Task: estimate the PET-OMat-S (machine-learned potential) result for Pd7Cu (Fmmm).
Answer: volume 14.9 Å³ per atom

Task: estimate the SevenNet-l3i5 (machine-learned potential) result for Ag12AuIn3 (#123).
Answer: volume 18.9 Å³ per atom

Q: What does LDA give for Ge3Bi2Te6 (R-3m)?
A: The volume is 29.3 Å³ per atom.
As measured, Ge3Bi2Te6 (R3m) has a volume of 28.37 Å³/atom (diffraction).

Q: What does SevenNet-0 (machine-learned potential) give for Cu6MoO8 (#200) (-3.6% uniaxial strain along [110])?
A: The volume is 11.3 Å³ per atom.

Q: What does r²SCAN give for Ag2HgSnS3Se (#6)?
A: The volume is 26.1 Å³ per atom.

Task: estimate the GGA-PBEsol result for HfSi5N8 (#82) (+3% biaxial strain in the (001) plane).
Answer: volume 10.7 Å³ per atom

Task: estimate the GGA-PBEsol result for In5CuSe6S2 (#160).
Answer: volume 24.2 Å³ per atom

Q: What does GGA-PBEsol give for Cu4Cd2Ge2SeSTe6 (#8)?
A: The volume is 26.0 Å³ per atom.

Task: estimate the PET-OMat-S (machine-learned potential) result for YZrFe2CGe2 (#8).
Answer: volume 15.2 Å³ per atom

Task: estimate the MACE-MPA-0 (machine-learned potential) result for Fe2PtAu3Ir2 (#47) (-0.8% biaxial strain in the (010) plane).
Answer: volume 15.3 Å³ per atom

Q: What does rev-vdW-DF2 give for Ti3S2SeTe3 (R3)?
A: The volume is 23.4 Å³ per atom.

Q: What does HSE06 give for LaPO4 (#88)?
A: The volume is 12.3 Å³ per atom.
In the lab, LaPO4 (P21/c) shows a volume of 12.79 Å³/atom (diffraction).

Task: estimate the PET-OMat-S (machine-learned potential) result for HfZrB4 (#191) (-2% biaxial strain in the (10-10) plane).
Answer: volume 9.8 Å³ per atom

Task: estimate the vdW-DF-C09 result for CaMnF6 (Fm-3m).
Answer: volume 16.5 Å³ per atom

Q: What does r²SCAN give for CoPd2NiSi4 (#6) (-3% biaxial strain in the (001) plane)?
A: The volume is 12.8 Å³ per atom.

Task: estimate the GGA-PBEsol result for MgCd2HgTe4 (#156) (P3m1 order with 20% unlike pairs).
Answer: volume 33.9 Å³ per atom

Q: What does GGA-PBEsol give for In2AlAs2Sb (#164) (-1.5% biaxial strain in the (0001) plane)?
A: The volume is 22.3 Å³ per atom.

Task: estimate the MEAM (force field) result for MnNi5 (#65).
Answer: volume 11.2 Å³ per atom

Task: estimate the vdW-DF2 result for TaCo4Al5 (#123) (+1% biaxial strain in the (001) plane).
Answer: volume 13.3 Å³ per atom

Q: What does r²SCAN give for CrCd3Te4 (P-43m)?
A: The volume is 34.3 Å³ per atom.

Task: estimate the r²SCAN result for InAl3SbAs3 (#156) (-1% biaxial strain in the (0001) plane).
Answer: volume 25.4 Å³ per atom

Q: What does rev-vdW-DF2 give for PI5 (P4/nmm) (at 8 GPa)?
A: The volume is 30.8 Å³ per atom.

Q: What does CHGNet 0.3.0 (machine-learned potential) give for ScV2 (#191)?
A: The volume is 17.0 Å³ per atom.

Task: estimate the TM result for W2Zr3N5 (#187).
Answer: volume 11.3 Å³ per atom

Q: What does GGA-PBEsol give for WMoC (#29) (-1.6% uniaxial strain along [001])?
A: The volume is 12.2 Å³ per atom.

Q: What does HSE06+D3(BJ) give for HfTe2 (#194)?
A: The volume is 28.7 Å³ per atom.

Task: estimate the BEEF-vdW result for Ag13In3 (#38) (+2% uniaxial strain along [100]).
Answer: volume 19.5 Å³ per atom

Task: estimate the MACE-MPA-0 (machine-learned potential) result for Co2NiCu3 (#156).
Answer: volume 11.4 Å³ per atom

Task: estimate the HISS+SOC result for ZrIr2Co (#123) (-3.6% biaxial strain in the (100) plane).
Answer: volume 14.3 Å³ per atom

Task: estimate the r²SCAN result for Zr6FeGaSn (P-6).
Answer: volume 20.6 Å³ per atom

Q: What does r²SCAN give for SrAg2Te2 (C2/c)?
A: The volume is 31.3 Å³ per atom.

Task: estimate the SevenNet-l3i5 (machine-learned potential) result for ZrPt5Co2 (I4/mmm).
Answer: volume 15.0 Å³ per atom